A sheet of alpha-GeSe (Pnma) (4 layers) was studied in PBE0@PBE, where its calculated band gap Eg equals 2.02 eV. Experimentally, GeSe (Pnma) has a band gap of 1.26 eV (nanostructure, 4 layers, diffuse reflectance). A neutral Se-on-W antisite in WMoSe3Te (P3m1) (24-atom cell, from the pure elements) was studied in revPBE (remark: doubtful: it includes the strain energy of another functional's geometry), where its formation energy E_f equals 3.98 eV.